We ran LDA on the (11-20) surface of Cd2HgZn2S5 (space group R3m) (4.0 Å film) (remark: doubtful: it includes the strain energy of another functional's geometry) and found that its E$_{surf}$ is 0.39 J m-2.

When a sheet of WMoS2Se2 (space group Cm) (2 layers) is calculated with PBE+D3(BJ) (remark: doubtful), the E$_{vac}$ − E$_{VBM}$ is 4.40 eV.

When WMoS3Te (space group Pm) is calculated with LDA, the harmonic mean of the directional hole effective masses is 0.944 m_e.

We ran PBE on a neutral Nb-on-Hf antisite (site 2 of 3) in Hf5Nb3N8 (space group P2/m) (32-atom cell) and found that its average outward relaxation of the first-neighbor shell around the defect is 0.024 Å and its largest atomic shift in the host crystal is 0.144 Å.

We ran B3LYP on P substituting for As (site 4 of 4) in In3GaAs4 (space group R3m) (1 in 16) and found that its theoretical largest energy gap near the Fermi level is 0.574 eV and its theoretical energy separation between the highest filled and lowest empty states is 0.574 eV. Measurements on undoped In0.75Ga0.25As (alloy, F-43m) find a band gap of 0.57 eV (12 K, band-to-band photoluminescence peak).

We ran PBE+D3 on an isolated sheet of SiS$_2$ (silicon disulfide) (space group P2$_1$/c, monoclinic) (N = 3 layers) and found that its conduction band minimum below the vacuum level is 3.37 eV.

When CoFe (11$\bar{2}$0) (space group P$\bar{6}$m2, hexagonal) (7.5-Å-thick slab) is calculated with PBEsol (remark: not the ground state; doubtful: it includes the strain energy of another functional's geometry), the E$_{surf}$ is 2.58 J m-2.

We ran PBE+D3(BJ) on ordered NiSe$_{0.5}$Te$_{0.5}$ (space group R3m, rhombohedral) and found that its E$_{form}$ is -0.23 eV atom⁻¹.